RuRh$_{4}$Al$_{5}$(1 1 0) surface [P4/mmm], 4.2 Å thick / hybrid DFT (HSE06) / computed band gap 0.00 eV
KTl$_{2}$Br$_{3}$ [Immm] / DFT (LDA) / computed band gap 2.71 eV
In2Al3P2As3 [C2], (100) surface, 4.5 Å film / vdW-DF / computed band gap 0.20 eV
Cr$_{2}$AgS$_{4}$ [C2/m] / DFT-PBEsol / computed band gap 0.00 eV
SrHgPb [P63mc], (11-20) surface, 7.5 Å film / DFT (r2SCAN) / computed band gap 0.21 eV
VPd$_{3}$Cu$_{2}$, (101) film, thickness ≈ 13 Å, indexed as {301} in the underlying tetragonal cell / hybrid DFT (HSE06) / computed band gap 0.00 eV
powellite (CaMoO$_{4}$) / HSE06@PBE / computed band gap 5.23 eV; vs experimental value: band gap 4.5 eV (tetragonal scheelite, single crystal, optical absorption)
Li₂TlAsSe₄ [I-42m] / DFT-PBEsol / computed band gap 0.73 eV
In$_{2}$AlAs$_{3}$(1 1 0) surface [C222$_{1}$], 11.3 Å thick / DFT-PBEsol / computed band gap 0.84 eV
RhNi$_{4}$Al$_{5}$(1 0 1) surface [P4/mmm], 8.5 Å thick / HSE03 / computed band gap 0.00 eV
ZrBr$_{2}$(10-11) surface [R-3], 14.5 Å thick / DFT-PBEsol (remark: doubtful: the cells may differ in a second way, such as a distortion that only some of them made, so their differences needn't come from the stated change) / computed band gap 0.33 eV
Ti$_{2}$TaNbN$_{4}$(1 0 0) surface [I4/mmm], 8.6 Å thick / hybrid DFT (HSE06) / computed band gap 0.00 eV